Computed values

1. β-NaFeO2-type magnesium silicon nitride, +1% biaxial strain in the (010) plane: DFT (PBEsol) ε_s 9 [expt.: unstrained MgSiN2 (Pna21): static permittivity = 10 (powder)]
2. BaCaTi2O6 (P4mm): rigid-ion Morse (force field) (remark: doubtful: it relaxed to a cell whose proportions differ from the given one's by over 8%) volume per atom 12 Å3/atom
3. Ge2Si (I-4m2): DFT (PBE) calculated band gap E_g 0.5 eV
4. MgHgZn₂S₄ (P3m1), P3m1 order with 40% unlike pairs: SevenNet-l3i5 (machine-learned potential) volume per atom 23 Å3/atom
5. SbP₄TaO₁₀ (Pc), -0.5% biaxial strain in the (010) plane: MACE-MPA-0 (machine-learned potential) volume per atom 15 Å3/atom
6. hcp Li (P63/mmc), +1.8% shear strain between [11-20] and [1-100]: DFT (PBE) min. optical phonon freq. at Γ (imag. as negative) 116.9 cm⁻¹
7. TaWMo₂Si₈ (Cmm2): DFT (PBE) calculated band gap E_g 0.0 eV
8. CdZn3Se2Te2 (Pm): DFT (PBEsol) volume per atom 26 Å3/atom
9. Ti₂STe₃ (P3m1): MACE-MPA-0 (machine-learned potential) (remark: doubtful: it includes the strain energy of another functional's geometry) E_f -0.8 eV per atom
10. HfTi₂SiO₈ (C2/m), +2% biaxial strain in the (001) plane: DFT (PBE) lattice parameter a 9.242 Å, cell length b 6.106 Å, unit cell dimension c 4.520 Å, theoretical density 5.604 g/cm3, average nearest-neighbor distance 1.895 Å, shortest Si–X distance (X in the first shell) 1.807 Å
11. Sc₄In₃YN₈ (Pm), +1.6% biaxial strain in the (001) plane: r2SCAN meta-GGA m_e* 0.47 m₀
12. Cd₃MgZn₂O₆ (P31m): r²SCAN+D3(BJ)-ATM (remark: without LO-TO splitting) ω_max(Γ) 566 cm⁻¹